| Compound | Symmetry | System | expt. | Functional | Remark | Result |
|---|---|---|---|---|---|---|
| RuSbP | Pmn2_1 | - | - | PBEsol0 | - | calculated smallest direct gap 2.029 eV |
| NpSn3 | P4/mmm | +1.5% biaxial strain in the (100) plane | unstrained NpSn3 (AuCu3 type, Pm-3m): ordered moment = 0.3 μB (for Np, Mössbauer resonance) | LDA | - | density of states within about 0.4 eV of the Fermi level 1.833 states/eV per atom; largest spin moment on one atom 3.623 μB |
| Y3Ta2N5O2 | I4/mmm | lattice fixed to that of La3Ta2N5O2 | - | r2SCAN | - | mean distance to the nearest neighbour 2.171 Å; mean distance from the Y site to its first shell of neighbours 2.753 Å |
| cubic Laves phase ZrCo2 | - | +1.5% isotropic strain within the (001) plane | unstrained ZrCo2 (Fd-3m): volume = 13.89 Å³/atom (diffraction) | LDA | - | volume 13 Å³ per atom |
| ScIrCoSi | F-43m | - | - | PBEsol | without LO-TO splitting | highest zone-center phonon 322 cm⁻¹ |
| Ag2ZnSnSe2Te2 | C2 | - | - | r2SCAN | - | mean distance from the Sn site to its 4 nearest neighbours 2.688 Å |
| Ir2Co3Ag | P3m1 | - | - | PET-OMat-S (machine-learned potential) | - | formation energy 0.1 eV per atom |
| Mo2RhNi | Pmmn | +1.5% isotropic strain within the (001) plane | - | MACE-MPA-0 (machine-learned potential) | - | energy relative to the unstrained cell 9.098 meV/atom; mean in-plane stress, positive in tension 6.696 GPa |
| Pd8Sn3Pb | Pm | -1% uniaxial strain along [100] | - | PBEsol | - | density of states within about 0.4 eV of the Fermi level 0.373 states/eV per atom; energy relative to the unstrained cell 0.495 meV/atom; uniaxial stress, positive in tension -1.083 GPa |
| SnHg2ZnTe4 | R3m | - | - | PET-MAD-S 1.6 (machine-learned potential) | - | volume 28 Å³ per atom |
| Ga2Al4Sb5P | P3m1 | - | - | evGW0@r2SCAN | - | onset of strong absorption (10 per μm) 2.754 eV; reflectance at 589 nm 32.05 %; refractive index at 589 nm 3.605; extinction coefficient at 589 nm 0.121; refractive index at 193 nm 1.117; extinction coefficient at 193 nm 2.798 |
| MgPb2ZnTe4 | Pmm2 | - | - | SCAN | - | electron effective mass 0.30 electron masses |
| fergusonite lutetium niobate | C2/c | - | - | HSE06 | - | calculated smallest direct gap 5.419 eV; hole mass (harmonic mean over directions) 1.678 m_e |
| Ta2Mo4C3 | C2/m | -0.8% isotropic strain within the (001) plane | - | r2SCAN | - | lattice constant a 10.79 Å; lattice constant b 3.046 Å; lattice constant c 7.180 Å; density 11.25 g/cm³; mean distance to the nearest neighbour 2.124 Å; shortest distance from C to its first shell of neighbours 2.106 Å |
| D022 tantalum trialuminide | I4/mmm | - | band gap = 0 eV (metallic, no gap) | GW (G0W0 from PBE) | - | calculated band gap 0.0 eV |
| Ba4SrCaN2Bi2 | Cmmm | - | - | SevenNet-0 (machine-learned potential) | - | bulk modulus 41 GPa |
| Nb5In3 | Cmmm | - | - | LDA | - | density of states within about 0.2 eV of the Fermi level 0.644 states/eV per atom |
| GeSi8C3 | P3m1 | - | - | PBEsol | - | formation energy 0.3 eV per atom |
| MgNiGaO4 | Imma | +1% isotropic strain within the (100) plane | - | BEEF-vdW | - | magnetic moment 0.1 μB per atom |
| Sr2AuSb | Fm-3m | - | - | WC | - | volume 29 Å³ per atom |
| Pt4CoNi | P4/nmm | - | - | PBEsol | - | volume 14 Å³ per atom |
| Sc2InGaN4 | Ima2 | P = 7.5 GPa | - | HSE06 | - | lattice constant a 6.658 Å; lattice constant b 6.685 Å; lattice constant c 9.566 Å; density 5.156 g/cm³; mean distance to the nearest neighbour 2.005 Å; shortest distance from Ga to its first shell of neighbours 1.950 Å |
| In2CF2 | R-3m | - | - | SevenNet-l3i5+D3(BJ) (machine-learned potential) | - | shear modulus (Hill average) 29.74 GPa; Young's modulus (Hill average) 76.95 GPa; elastic constant C11 169.9 GPa; elastic constant C12 72.28 GPa; elastic constant C13 34.80 GPa; elastic constant C33 52.09 GPa |
| PbGe3Te4 | R3m | at 3 GPa | - | HSE06 | - | change in volume -8.051 % |